DFT results

Task: estimate the MACE-MPA-0 (machine-learned potential) result for cubic ordered Ba0.5Sr0.5NbO3 [Fm-3m].
Answer: shear modulus (Hill average) 72.62 GPa, Young's modulus (Hill average) 189.6 GPa, elastic constant C11 308.6 GPa, elastic constant C12 89.49 GPa and elastic constant C44 54.83 GPa

Task: estimate the PET-OMat-S (machine-learned potential) result for cubic AgLi2Tl [Fm-3m].
Answer: shear modulus (Hill average) 13.16 GPa, Young's modulus (Hill average) 35.05 GPa, elastic constant C11 40.16 GPa, elastic constant C12 32.07 GPa, elastic constant C44 27.37 GPa and Poisson's ratio (Hill average) 0.332

Task: estimate the SevenNet-l3i5 (machine-learned potential) result for monoclinic ordered Mg0.25Hg0.75O [Pm].
Answer: shear modulus (Hill average) 16.26 GPa and Young's modulus (Hill average) 46.00 GPa

Q: What does DFT (PBE) give for cubic C3Ge5 [P-43m]?
A: The shear modulus (Hill average) is 94.00 GPa, the Young's modulus (Hill average) is 225.3 GPa, the elastic constant C11 is 219.8 GPa, the elastic constant C12 is 76.80 GPa, the elastic constant C44 is 112.9 GPa and the Poisson's ratio (Hill average) is 0.198.

Q: What does SevenNet-l3i5 (machine-learned potential) give for α-Ti [P63/mmc]?
A: The shear modulus (Hill average) is 17.01 GPa, the Young's modulus (Hill average) is 48.70 GPa, the elastic constant C11 is 134.6 GPa, the elastic constant C12 is 110.6 GPa, the elastic constant C13 is 107.4 GPa and the elastic constant C33 is 143.4 GPa.
When it is measured, the shear modulus is 43.8 GPa (293 K), the Young's modulus is 116 GPa (hcp, 293 K), the C11 is 160 GPa (α (hcp), single crystal, 298 K), the C12 is 90 GPa (α (hcp), single crystal, 298 K), the C13 is 66 GPa (α (hcp), single crystal, 298 K) and the C33 is 180.7 GPa (α, hexagonal close-packed, single crystal, 298 K, adiabatic).

Task: estimate the PET-OMat-S (machine-learned potential) result for monoclinic Ge2Ir2Pd4Si [Pm].
Answer: shear modulus (Hill average) 41.69 GPa and Young's modulus (Hill average) 115.1 GPa

Q: What does MACE-MPA-0 (machine-learned potential) give for tetragonal ordered SrZr0.5Hf0.5O3 [P4mm]?
A: The shear modulus (Hill average) is 61.05 GPa, the Young's modulus (Hill average) is 160.2 GPa and the energy relative to the Amm2 structure is -0.19 meV/atom.

Task: estimate the PET-OMat-S (machine-learned potential) result for rhombohedral Al3MoNi3Ti [R3m].
Answer: shear modulus (Hill average) 48.31 GPa, Young's modulus (Hill average) 131.0 GPa, elastic constant C11 240.5 GPa, elastic constant C12 137.4 GPa, elastic constant C13 86.69 GPa and elastic constant C33 259.0 GPa

Q: What does MACE-MPA-0 (machine-learned potential) give for Hf2GeSiO8 [I-4]?
A: The shear modulus (Hill average) is 96.48 GPa, the Young's modulus (Hill average) is 253.0 GPa, the elastic constant C11 is 411.3 GPa, the elastic constant C12 is 168.2 GPa, the elastic constant C13 is 140.2 GPa and the elastic constant C33 is 312.1 GPa.

Task: estimate the MACE-MPA-0 (machine-learned potential) result for tetragonal CHfN2Ti2 [I4mm].
Answer: shear modulus (Hill average) 178.7 GPa, Young's modulus (Hill average) 441.3 GPa, elastic constant C11 525.1 GPa, elastic constant C12 178.4 GPa, elastic constant C13 144.7 GPa and elastic constant C33 511.2 GPa

Q: What does MACE-MPA-0+D3(BJ) (machine-learned potential) give for 2H-SSeW?
A: The shear modulus (Hill average) is 42.47 GPa, the Young's modulus (Hill average) is 103.0 GPa, the elastic constant C11 is 213.8 GPa, the elastic constant C12 is 39.87 GPa, the elastic constant C13 is 17.67 GPa and the elastic constant C33 is 60.53 GPa.

Q: What does DFT (LDA) give for cubic BiCsO3 [Pm-3m] (at the lattice parameters of RbBiO3)?
A: The shear modulus (Hill average) is 77.90 GPa, the Young's modulus (Hill average) is 192.3 GPa, the elastic constant C11 is 252.6 GPa, the elastic constant C12 is 54.39 GPa, the elastic constant C44 is 66.27 GPa and the Poisson's ratio (Hill average) is 0.234.

Task: estimate the DFT (PBE) result for hexagonal Li2S [P63/mmc].
Answer: shear modulus (Hill average) 16.36 GPa, Young's modulus (Hill average) 43.22 GPa, Poisson's ratio (Hill average) 0.321, longitudinal speed of sound in a polycrystal 5.879 km/s and transverse speed of sound in a polycrystal 3.018 km/s

Task: estimate the PET-MAD-S 1.6 (machine-learned potential) result for orthorhombic ordered In0.75Ga0.25P0.25Sb0.75 [Amm2].
Answer: shear modulus (Hill average) 23.61 GPa, Young's modulus (Hill average) 60.91 GPa, Poisson's ratio (Hill average) 0.290, Vickers hardness (empirical estimate) 3.565 GPa, longitudinal speed of sound in a polycrystal 3.834 km/s and transverse speed of sound in a polycrystal 2.084 km/s

Q: What does DFT (PBEsol) give for SrCaHf2O6 [Fm-3m]?
A: The shear modulus (Hill average) is 99.15 GPa, the Young's modulus (Hill average) is 249.6 GPa, the elastic constant C11 is 371.5 GPa, the elastic constant C12 is 72.74 GPa and the elastic constant C44 is 74.93 GPa.

Task: estimate the PET-OMAD-S (machine-learned potential) result for α-cristobalite O2Si.
Answer: shear modulus (Hill average) 37.87 GPa, Young's modulus (Hill average) 55.61 GPa, elastic constant C11 50.57 GPa, elastic constant C12 1.77 GPa, elastic constant C13 -8.37 GPa and elastic constant C33 40.23 GPa
In the lab, it shows a shear modulus of 39.1 GPa (Hill average of Brillouin-scattering elastic constants), a Young's modulus of 65 GPa (low cristobalite, 296 K), a C11 of 59.4 GPa (single crystal, Brillouin scattering), a C12 of 3.8 GPa (single crystal, Brillouin scattering), a C13 of -4.4 GPa (single crystal, Brillouin scattering) and a C33 of 42.4 GPa (Brillouin scattering).

Task: estimate the DFT (PBEsol) result for Hg4TeSe3 [P-43m].
Answer: shear modulus (Hill average) 13.65 GPa, Young's modulus (Hill average) 37.45 GPa, elastic constant C11 58.56 GPa, elastic constant C12 43.63 GPa, elastic constant C44 20.43 GPa and Poisson's ratio (Hill average) 0.372

Q: What does PET-OMat-S (machine-learned potential) give for YZnSi [P-62m]?
A: The shear modulus (Hill average) is 35.25 GPa, the Young's modulus (Hill average) is 92.36 GPa, the elastic constant C11 is 114.3 GPa, the elastic constant C12 is 72.02 GPa, the elastic constant C13 is 58.46 GPa and the elastic constant C33 is 123.5 GPa.

Q: What does PBE+D3(BJ) give for cubic BrCs [Pm-3m] (at the lattice parameters of CsCl)?
A: The shear modulus (Hill average) is 14.15 GPa, the Young's modulus (Hill average) is 36.01 GPa, the elastic constant C11 is 42.48 GPa, the elastic constant C12 is 18.28 GPa and the elastic constant C44 is 15.71 GPa.
When unstrained BrCs (CsCl type, Pm-3m) is measured, the C12 is 8.07 GPa (single crystal, 298 K, adiabatic). When unstrained BrCs (Pm-3m) is measured, the shear modulus is 9 GPa (polycrystal, 260 K, Hill average computed from single-crystal elastic constants), the Young's modulus is 23.4 GPa (polycrystal, 220 K, Hill average computed from single-crystal elastic constants), the C11 is 30.7 GPa and the C44 is 9.99 GPa (single crystal, 4.2 K).

Task: estimate the DFT (PBEsol) result for orthorhombic ordered AlAs0.75Sb0.25 [Amm2] (at the lattice parameters of Ga4As3Sb).
Answer: shear modulus (Hill average) 36.02 GPa, Young's modulus (Hill average) 92.21 GPa, Poisson's ratio (Hill average) 0.280, longitudinal speed of sound in a polycrystal 5.493 km/s and transverse speed of sound in a polycrystal 3.037 km/s

Q: What does MACE-MPA-0 (machine-learned potential) give for Sr2GaSbO6 [P4/mmm] (on the lattice of Ba2GaSbO6)?
A: The shear modulus (Hill average) is 65.09 GPa, the Young's modulus (Hill average) is 158.2 GPa, the elastic constant C11 is 200.6 GPa, the elastic constant C12 is 53.96 GPa, the elastic constant C13 is 53.04 GPa and the elastic constant C33 is 130.0 GPa.

Task: estimate the PET-OMat-S (machine-learned potential) result for rhombohedral InO3Ti [R3c].
Answer: shear modulus (Hill average) 50.25 GPa, Young's modulus (Hill average) 132.0 GPa, elastic constant C11 216.2 GPa, elastic constant C12 94.15 GPa, elastic constant C13 87.72 GPa and elastic constant C33 128.4 GPa

Task: estimate the rigid-ion Morse (force field) result for rhombohedral CrFe3O6 [R3].
Answer: shear modulus (Hill average) 113.4 GPa, Young's modulus (Hill average) 292.5 GPa, elastic constant C11 386.9 GPa, elastic constant C12 163.3 GPa, elastic constant C13 159.5 GPa and elastic constant C33 347.1 GPa

Q: What does PET-OMAD-S (machine-learned potential) give for cubic AsF6Na [Fm-3m]?
A: The shear modulus (Hill average) is 8.59 GPa, the Young's modulus (Hill average) is 22.64 GPa, the elastic constant C11 is 50.26 GPa, the elastic constant C12 is 5.76 GPa, the elastic constant C44 is 3.97 GPa and the Poisson's ratio (Hill average) is 0.317.

Q: What does PET-OMat-S (machine-learned potential) give for cubic perovskite O3PbZr?
A: The shear modulus (Hill average) is 77.78 GPa, the Young's modulus (Hill average) is 199.9 GPa, the elastic constant C11 is 292.9 GPa, the elastic constant C12 is 86.41 GPa and the elastic constant C44 is 64.28 GPa.
In the lab, O3PbZr (Pm-3m) shows a C11 of 212 GPa (cubic perovskite, single crystal, paraelectric phase, 151 K above Tc, slightly clamped, Brillouin light scattering) and a C44 of 71.3 GPa (cubic perovskite, single crystal, paraelectric phase, about 151 K above the antiferroelectric transition, Brillouin light scattering).

Task: estimate the PET-OMAD-S+D3(BJ) (machine-learned potential) result for Ca3SiS [Imma].
Answer: shear modulus (Hill average) 19.99 GPa, Young's modulus (Hill average) 52.43 GPa, Poisson's ratio (Hill average) 0.311, longitudinal speed of sound in a polycrystal 5.666 km/s, transverse speed of sound in a polycrystal 2.966 km/s and elastic Debye temperature 331.9 K

Task: estimate the SevenNet-0 (machine-learned potential) result for orthorhombic CoNi2W [Pmmm] (remark: not the ground state).
Answer: shear modulus (Hill average) 77.62 GPa, Young's modulus (Hill average) 212.2 GPa and highest zone-centre vibration of the computed cell 267.4 cm⁻¹

Q: What does PET-OMAD-S (machine-learned potential) give for orthorhombic MoS9W2 [Cmmm]?
A: The shear modulus (Hill average) is 35.10 GPa, the Young's modulus (Hill average) is 90.86 GPa, the Poisson's ratio (Hill average) is 0.294, the longitudinal speed of sound in a polycrystal is 5.588 km/s, the transverse speed of sound in a polycrystal is 3.017 km/s and the elastic Debye temperature is 334.2 K.

Task: estimate the PET-OMat-S (machine-learned potential) result for orthorhombic C2Co3Mg2Ni3 [Pmmm].
Answer: shear modulus (Hill average) 83.93 GPa, Young's modulus (Hill average) 218.7 GPa, Poisson's ratio (Hill average) 0.303, longitudinal speed of sound in a polycrystal 6.754 km/s, transverse speed of sound in a polycrystal 3.590 km/s and elastic Debye temperature 539.5 K

Task: estimate the DFT (PBEsol) result for Ba2TiPbO6 [P4mm].
Answer: shear modulus (Hill average) 74.66 GPa, Young's modulus (Hill average) 186.3 GPa, elastic constant C11 258.6 GPa, elastic constant C12 84.40 GPa, elastic constant C13 73.01 GPa and elastic constant C33 161.4 GPa

Task: estimate the PET-OMat-S (machine-learned potential) result for cubic Cu2NiSn [F-43m].
Answer: shear modulus (Hill average) 27.02 GPa, Young's modulus (Hill average) 75.74 GPa, elastic constant C11 133.7 GPa, elastic constant C12 125.2 GPa, elastic constant C44 71.04 GPa and Poisson's ratio (Hill average) 0.401

Q: What does DFT (LDA) give for beta-GaSe [P63/mmc]?
A: The shear modulus (Hill average) is 22.44 GPa, the Young's modulus (Hill average) is 56.59 GPa, the elastic constant C11 is 102.8 GPa, the elastic constant C12 is 28.64 GPa and the elastic constant C13 is 16.47 GPa.